First-principles data

Task: estimate the HISS+SOC result for the Br2Cs (1 1 0) surface in I4/mmm (10.3 Å film).
Answer: calculated band gap 3.53 eV

In experiments on AgSbS2 (miargyrite, monoclinic, Cc), the band gap is 1.72 eV (powder, diffuse reflectance spectroscopy).
Task: estimate the r2SCAN meta-GGA result for AgSbS2 in Pnma.
Answer: calculated smallest direct gap 1.495 eV

Q: What does HSE06 hybrid DFT give for a neutral chromium vacancy (V_{Cr}) in Cr2MnS4 in P-1 (28-atom cell, from the pure elements) (remark: doubtful: it includes the strain energy of another functional's geometry)?
A: The formation energy is 4.97 eV.

Q: What does r2SCAN+rVV10 give for the (001) surface of FeSi2 in P4/mmm (5.1 Å film)?
A: The surface energy is 2.51 J/m².